First-principles data

Nb2Sn2TeS5Se2 (space group Cm) was studied in rev-vdW-DF2, where its formation energy from the elements equals -0.65 eV per atom. Within optB88-vdW, a neutral Si-site vacancy (V_Si) (next to 1 Mo, 5 Si and 4 Ti) in Mo₂WTiSi₈ (space group No. 123) (calculated in a cell of 48 atoms) is found to have a density of states within about 0.4 eV of the Fermi energy of 0.301 states/eV per atom. Within r²SCAN, NbAgRb₂S₄ (space group No. 70) is found to have an average volume per atom of 30.2 Å³/atom. As measured, NbAgRb2S4 (Fddd) has a volume of 29.60 Å³/atom (diffraction). A neutral Ni-site vacancy (V_Ni) in Ni₄PtHf (space group No. 216) (supercell size: 24 atoms, reference: pure elements) was studied in r²SCAN, where its energy of formation equals 1.51 eV.